Formula & Symmetry & System & experiment & Theory & Remark & Result \\
\hline
HfAlC$_2$ & P4/mmm & - & - & TPSS & - & density of states within about 0.2 eV of the Fermi level 0.593 states/eV per atom; mean Fermi velocity 4.380 10⁵ m/s \\
SnSiO$_4$ & C2 & (100) biaxial strain, ε = +3% & - & PBE & - & longest distance from O to its first shell of neighbours 1.981 Å; strain normal to the (100) plane -1.310 % \\
Pb$_5$ZnS$_5$Se & P2 & - & - & PET-OMAD-S (machine-learned potential) & - & lowest optical phonon at the zone centre (negative if imaginary) -27.74 cm⁻¹ \\
ScTi$_3$O$_4$ & Cmmm & - & - & rSCAN & - & density of states within about 0.2 eV of the Fermi level 0.516 states/eV per atom \\
zinc blende gallium(III) phosphide & F-43m & - & density = 4130 kg/m³ (cubic -43m), a = 5.451 Å (zincblende, 300 K) & LDA & - & density 4.256 g/cm³; mean distance to the nearest neighbour 2.337 Å; lattice constant a 5.397 Å; mean distance from the Ga site to its 4 nearest neighbours 2.337 Å \\
CoGa$_3$ & P4$_2$/mnm & - & a = 6.23, c = 6.431 Å (tetragonal) & PBEsol & - & density 7.282 g/cm³; mean distance to the nearest neighbour 2.350 Å; lattice constant a 6.193 Å; lattice constant c 6.377 Å; mean distance from the Co site to its 8 nearest neighbours 2.402 Å \\
Ag$_2$PdO$_2$ & Immm & - & volume = 13.56 Å³/atom (diffraction) & WC & - & volume 13.4 Å³ per atom \\
Rb$_2$Mn$_3$GeAs$_4$ & C222 & - & - & PBE & - & formation energy -0.29 eV per atom \\
rubidium fluoride & Fm-3m & same cell size and shape as CsF & unstrained RbF (NaCl structure, Fm-3m): Young's modulus = 33.35 GPa (polycrystal, 298 K, Voigt-Reuss-Hill average of single-crystal constants, from single-crystal elastic constants); unstrained RbF (rocksalt, Fm-3m): shear modulus = 13 GPa & LDA & - & shear modulus (Hill average) 10.50 GPa; Young's modulus (Hill average) 24.65 GPa; elastic constant C11 23.52 GPa; elastic constant C12 7.15 GPa; elastic constant C44 12.40 GPa \\
PbTi$_2$ZrO$_6$ & R32 & - & - & PBE & - & density 6.709 g/cm³; mean distance to the nearest neighbour 2.049 Å; lattice constant a 5.618 Å; lattice constant c 13.31 Å; mean distance from the Zr site to its 3 nearest neighbours 2.053 Å \\
Mo3ReS8 & P-6m2 & at 1.5 GPa & - & PBE & - & density of states within about 0.4 eV of the Fermi level 0.253 states/eV per atom \\
NbAlN$_2$ & P-3m1 & (0001) biaxial strain, ε = -1.2% & - & r²SCAN & without LO-TO splitting & highest zone-center phonon frequency 736 cm⁻¹ \\
BaPbZr$_2$O$_6$ & P4/mmm & uniaxially strained by +1.5% along [110] & - & PBE & doubtful & hole mass (harmonic mean over directions) 1.459 m_e \\
BaSrMn$_2$O$_6$ & P-6m2 & opposite spins on successive (0001) layers & - & PBE & - & calculated band gap 2.07 eV \\
Sr$_2$TiRuO$_6$ & I4/m & (001) biaxial strain, ε = +2.4% & - & LAK & - & net magnetic moment 0.20 μB per atom \\
arsenic selenide & C2/m & (100) biaxial strain, ε$_∥$ = +4.5%, ε$_⊥$ = 0 & - & MACE-MPA-0+D3(BJ) (machine-learned potential) & - & energy relative to the unstrained cell 20.66 meV/atom; mean in-plane stress, positive in tension 2.707 GPa \\
MnCo & P4/mmm & -2% biaxial strain in the (110) plane & - & PBEsol & - & volume 9.9 Å³ per atom \\
Fe$_4$GeSi$_3$ & R3 & (0001) biaxial strain, ε = +2% & - & PBEsol & - & lattice constant a 6.403 Å; lattice constant c 7.664 Å; density 6.961 g/cm³; mean distance to the nearest neighbour 2.294 Å; shortest distance from Ge to its first shell of neighbours 2.296 Å; longest distance from Ge to its first shell of neighbours 2.816 Å \\
TaMnCoAl & F-43m & uniaxially strained by +1.5% along [110] & - & PBE & - & density 10.07 g/cm³; mean distance to the nearest neighbour 2.566 Å; shortest distance from Co to its first shell of neighbours 2.564 Å; longest distance from Co to its first shell of neighbours 2.601 Å; mean transverse strain -0.364 % \\
ZnAl$_2$P$_2$I$_2$ & P1 & - & - & PBE & - & hole mass (harmonic mean over directions) 0.711 m_e; energy relative to the C2 order with 50% unlike pairs 7.728 meV/atom \\
RuNiGe$_2$ & P4/mmm & same cell size and shape as RuNiSi$_2$ & - & PBEsol & - & mean distance to the nearest neighbour 2.461 Å; mean distance from the Ge site to its 14 nearest neighbours 2.646 Å \\
InGa4AlN6 & P3m1 & - & - & PBE0@PBE & - & calculated band gap 2.70 eV \\
Pt$_2$BeSi & Fm-3m & same cell size and shape as Pt$_2$BeGa & - & PBEsol & without LO-TO splitting & highest zone-center phonon frequency 285 cm⁻¹ \\
InGa$_2$AlO$_6$ & R3 & - & - & LDA & - & formation energy -2.45 eV per atom \\